Computed values

At the HSE level, Ca5Nb4O15 (calcium niobium oxide) in P-3c1, no. 165 shows a calculated E_gap of 4.62 eV.

According to r²SCAN, Ba3Pt2Zn intermetallic in Pnma, no. 62 has a mean atomic volume of 31.5 Å³/atom.

At the r2SCAN+rVV10 level, Co2SbO6 in P-31m, no. 162 shows a net magnetization of 0.11 μ_B/atom.

According to HSE, Zr2GaN (zirconium gallium nitride) in P6_3/mmc, no. 194 has a net magnetization of 0.00 μ_B/atom.

According to r2SCAN, against HSE06's band edges, Mo on Si's site in tetragonal SiS2 in I-42d has a donor CTL below the CB minimum of 2.63 eV, an acceptor ionisation energy (EA − EV) of 2.97 eV and a depth ΔE of the deepest defect level from the closer of Ec and Ev of 1.57 eV.

At the r²SCAN level, ordered Mg0.25Zn0.75O(010) surface in Pmn2_1, no. 31 (on: cation) shows an E_ads (H2O, metal/metalloid ion site) of -1.16 eV, an E_ads (NH3, metal/metalloid ion site) of -1.28 eV and an adsorption energy difference (H2O minus NH3) at a metal or metalloid cation site of 0.12 eV.

At the r²SCAN level, SrNi10Sb6 (strontium nickel antimonide) in Pnma, no. 62 shows a bulk modulus K of 106 GPa.

According to r²SCAN, CdGaSbS in R3m, no. 160 has a mean atomic volume of 27.2 Å³/atom.

According to r2SCAN+rVV10, Mo2TeSe3 in P3m1 has a bulk modulus K of 48 GPa.

At the r²SCAN level, Sr2Sc2O5 (strontium scandium oxide) in C2/m, no. 12 shows a formation energy per atom of -3.42 eV atom⁻¹.

At the r²SCAN level, a dilute solid solution of tantalum in ordered Hf0.5Zr1.5N in P-3m1, no. 164 shows an E_sol(Ta) of 0.48 eV, a solution enthalpy ΔH_sol of Ta at the solid solubility limit of 0.48 eV and a change in supercell volume due to one Ta atom of -4.3 Å3.

According to r²SCAN, LaAg2Bi2 in P4/nmm has a density ρ of 9.25 g/cm3, an E_compound − E_competing phases of 217 meV/atom, an E_coh per atom of 3.18 eV atom⁻¹ and an electronic density of states at the Fermi level N(EF) of 0.37 per eV per atom.

According to LDA, NbNiB3 (niobium nickel boride) in Cmcm, no. 63 (compare: mixture) has a V0 (LDA) of 8.52 Å³/atom, an energy of formation ΔEf (DFT-LDA) of -0.576 eV atom⁻¹ and a highest LDA on-site magnetic moment of 0.00 μB.

According to r²SCAN, CaHfAs2 in R-3m has a rigidity modulus of 55 GPa and a Young's modulus (Y) of 134 GPa.

At the r²SCAN level, Sr4Ag3In in Pmm2 shows a calculated E_gap of 0.00 eV.

At the HSE level, La15ScMo8O48 (lanthanum scandium molybdenum oxide) in Cm, no. 8 shows a calculated energy gap including spin-orbit interaction of 4.99 eV, a density ρ of 5.29 g/cm3 and an E_compound − E_competing phases of 76 meV/atom.

At the r2SCAN+rVV10 level, ordered Ga0.5Al0.5Cl2 in Pnna, no. 52 shows a rigidity modulus of 7 GPa and a Young's modulus (Y) of 19 GPa.

According to r2SCAN+rVV10, alpha-Ti2Se has a mean atomic volume of 16.1 Å³/atom. Experimentally, it has a volume of 16.46 Å³/atom (diffraction).

At the r2SCAN+rVV10 level, a (100) slab of BaAgInSn2 intermetallic in I4mm, no. 107 shows a specific surface energy of 0.72 J m-2.

At the r2SCANh level, Ca3GeN3 in R-3, no. 148 shows a mean atomic volume of 16.1 Å³/atom.

According to r²SCAN, CuAs2O6 in C2/m, no. 12 has a density ρ of 5.75 g/cm3, an E_compound − E_competing phases of -11 meV/atom and an E_coh per atom of 4.12 eV atom⁻¹.

At the r²SCAN level, Zr2BN(100) surface in I4_1/amd, no. 141 shows a specific surface energy of 1.61 J m-2.

According to r²SCAN, a (103) slab of CoNiGa2 intermetallic in P4/mmm, no. 123 has a specific surface energy of 1.63 J m-2.

At the r2SCAN+rVV10 level, Ca10Pb3Bi3 intermetallic in P-62m, no. 189 shows a net magnetization of 0.00 μ_B/atom.

At the r²SCAN level, PuCu6Ga6 in Immm shows a net magnetization of 0.00 μ_B/atom.

At the HSE level, a neutral O-site vacancy in cuprite red copper oxide shows a change in net magnetic moment per vacancy of 0.00 μB.

At the an optimally tuned hybrid (PBE-based) level, Nd2S3 in Pnma (remark: 4f levels left out) shows a calculated band gap indirectness (E_dir − Eg) from the optimally tuned hybrid of 0.00 eV, an optimally tuned αSR of 29.1 % and a ⟨r²⟩ − ⟨r⟩² of the Wannier function used for tuning of 2.62 Å².

At the GGA-PBEsol level, Hf24MnSi15 (hafnium manganese silicide) in Imm2, no. 44 shows a formation energy per atom of -0.80 eV atom⁻¹.

According to r²SCAN, PbBiO(PO4) in P-1, no. 2 has a rigidity modulus of 27 GPa and a Young's modulus (Y) of 67 GPa.

According to r2SCAN+U, Mg2MoO4 (magnesium molybdenum oxide) in P4_122, no. 91 has a bulk modulus K of 151 GPa.

According to r²SCAN, a (211) slab of Fe4Pt5 intermetallic in I4/mmm, no. 139 has a workfunction of 4.72 eV.

At the r²SCAN level, Ca5Ge3O in I4/mcm, no. 140 shows a rigidity modulus of 32 GPa and a Young's modulus (Y) of 77 GPa.